DFT results

When La2FeAlO6 [Fm-3m] is calculated with MACE-MPA-0 (machine-learned potential), the V/N is 11.6 Å³ per atom.
We ran PBEsol+D3 on ordered Ga0.75Al0.25N [P3m1] (-0.8% uniaxial strain along [0001]) and found that its theoretical E_g is 2.45 eV. Experimentally, Ga0.75Al0.25N (alloy, P63mc) has a band gap of 3.95 eV (film, 106 nm, 300 K, spectroscopic ellipsometry).
We ran r2SCAN+D3(BJ)-ATM on KNbO3 [P4mm] (-1.5% uniaxial strain along [110]) and found that its energy difference ΔE with respect to the unstrained lattice is 2.424 meV per atom and its tension-positive uniaxial stress is -4.011 GPa.
We ran LDA on TiTa2NbN4 [P2/m] and found that its theoretical E_g is 0.00 eV.
We ran optB86b-vdW on bcc Ta and found that its elastic stiffness constant C44 is 78.65 GPa. In the lab, Ta (Im-3m) shows a C44 of 82.3 GPa (single crystal, resonant ultrasound spectroscopy).
We ran PBE on NaLaO2 [I41/amd] and found that its ρ_calc is 4.812 g/cm3, its nearest-neighbor distance averaged over all atoms is 2.443 angstrom, its a-axis lattice constant is 4.817 angstrom, its lattice constant c is 11.53 angstrom and its ⟨d⟩ from the La site to its 6 NNs is 2.453 angstrom. In the lab, it shows a = 4.8, c = 11.29 Å (α-LiFeO2 type).
We ran HSE06@PBE on GaAlBAs3 [P3m1] (+0.8% biaxial strain in the (0001) plane) and found that its theoretical direct gap E_g,dir is 0.764 eV.
We ran CHGNet 0.3.0 (machine-learned potential) on TaNb3AsP3 [Cm] and found that its V/N is 16.5 Å³ per atom.